DFT results

## CsRbHfCl4Br2 (I-4m2)
DFT (LDA) results
volume per atom: 28.3 Å3/atom

## ordered CdIn1.5Al0.5O4 (R-3m)
PET-OMAD-S (machine-learned potential) results
frequency of the lowest Γ-point optical mode (negative values denote imaginary frequencies): 86.65 cm^-1
isotropic average of the lattice thermal conductivity tensor at 300 K: 10.71 W/m-K
κ_lat ⊥ c at 300 K: 10.44 W/m-K
phonon thermal conductivity along the c-axis at 300 K: 11.26 W/m-K
isotropic average of the lattice thermal conductivity tensor at 300 K in the absence of isotopic disorder: 10.83 W/m-K

## Hf3ZrCN2 (I4mm), in the unit cell of Hf3NbCN2
HSEsol results
electronic DOS in a window of about ±0.2 eV centered on the Fermi energy: 0.378 states/eV per atom

## LaCo2Al2B (P4/mmm)
DFT-PBEsol results
frequency of the lowest Γ-point optical mode (negative values denote imaginary frequencies): 115.2 cm^-1

## ScZrGa (P4/nmm)
DFT-HSE06 results
volume per atom: 20.7 Å3/atom

## CuBi3O6 (P2/m)
DFT-PBEsol results
remark: doubtful
relative permittivity ε_r (electronic contribution, averaged over directions): 10.14
polarization-averaged long-wavelength refractive index: 3.184

## V2Al3 (C2/m)
SevenNet-l3i5 (machine-learned potential) results
remark: doubtful: it relaxed to a cell whose proportions differ from the given one's by over 8%
frequency of the lowest Γ-point optical mode (negative values denote imaginary frequencies): 170.0 cm^-1

## La4Pd3O8 (I4/mmm), +1.6% (001) biaxial strain
PBEsol+DMFT results
computed E_g: 0.00 eV

## ilmenite NiTiO3, uniaxial [0001] strain of -0.5%
DFT-r2SCAN results
remark: not the ground state
magnetic moment: 0.40 μB/atom
measured: unstrained NiTiO3 (R-3): saturation moment per atom 0.446 μB (in a saturating field, 1.5 K, pulsed-field magnetisation)

## laitakarite (Bi4Se2S)
r2SCAN+D3(BJ) results
remark: without LO-TO splitting
maximum zone-center phonon frequency (no LO-TO splitting): 217 cm^-1

## Mg2Pb3S5 (R-3m), +1% uniaxial strain along [1-100]
DFT-r2SCAN results
remark: without LO-TO splitting
maximum zone-center phonon frequency (no LO-TO splitting): 323 cm^-1

## Mg2CdZn3S6 (P3m1)
DFT-PBEsol results
reciprocal of the direction-averaged inverse hole effective mass: 0.605 mₑ
G_VRH: 22.81 GPa
isotropic Young's modulus in the Voigt–Reuss–Hill (VRH) scheme: 61.44 GPa
elastic modulus C11: 98.51 GPa
elastic modulus C12: 51.68 GPa

## Ca3BN3 (P4/mmm)
r2SCAN0 results
computed E_g: 2.28 eV

## YScIrZn (F-43m)
MACE-MPA-0 (machine-learned potential) results
frequency of the lowest Γ-point optical mode (negative values denote imaginary frequencies): 62.45 cm^-1

## MgSc3Pd2 (P4/mmm)
PET-MAD-S 1.6 (machine-learned potential) results
formation enthalpy: -0.63 eV atom⁻¹

## TiPtAl5 (P4/mmm)
PBEsol+DMFT results
computed E_g: 0.00 eV